Simulation summary

Formula & Symmetry & Case & Method & Volume [Å³ per atom] & lab value \\
\hline
Sr4PN3 & Cm & - & PET-OMAD-S (machine-learned potential) & 23.8 & - \\
BaAu2Si2 & I4/mmm & - & PET-MAD-S 1.6 (machine-learned potential) & 21.3 & - \\
Y$_{2}$TaVO$_{8}$ & I$\bar{4}$m2 & - & OFR2 & 13.8 & - \\
NaAlGeO$_{4}$ & I$\bar{4}$ & - & SCAN+rVV10 & 13.7 & - \\
MnGa & P2$_{1}$3 & at p = 10 GPa & PBEsol & 12.1 & - \\
YAgO$_{2}$ & P6$_{3}$/mmc & - & MACE-MPA-0 (machine-learned potential) & 17.2 & - \\
Ni$_{6}$SnSb & P$\bar{6}$m2 & - & vdW-DF2 & 14.2 & - \\
Sn2GeSi5 & P3m1 & - & SCAN & 23.8 & - \\
NiCu & Amm2 & - & PBEsol & 10.8 & - \\
Hf$_{2}$TiTe$_{6}$ & P$\bar{3}$m1 & - & optB88-vdW & 30.5 & - \\
MgHg2Zn3Se6 & P3m1 & - & PET-OMAD-S+D3(BJ) (machine-learned potential) & 24.2 & - \\
ScPdGa5 & P4/mmm & - & WC & 17.0 & - \\
LaYCN$_{2}$O$_{2}$ & P3m1 & at p = 10 GPa & SevenNet-l3i5 (machine-learned potential) & 14.4 & - \\
Al$_{2}$C & P$\bar{3}$m1 & - & LDA & 11.9 & - \\
ordered Mg$_{0.5}$Cd$_{0.5}$S & R3m & at p = 3 GPa & PET-MAD-S 1.6+D3(BJ) (machine-learned potential) & 22.6 & - \\
CaSnO3 & R-3 & +1% biaxial strain in the (0001) plane & PET-OMAD-S (machine-learned potential) & 13.5 & unstrained CaSnO3 (R-3): volume = 13.29 Å³/atom (diffraction) \\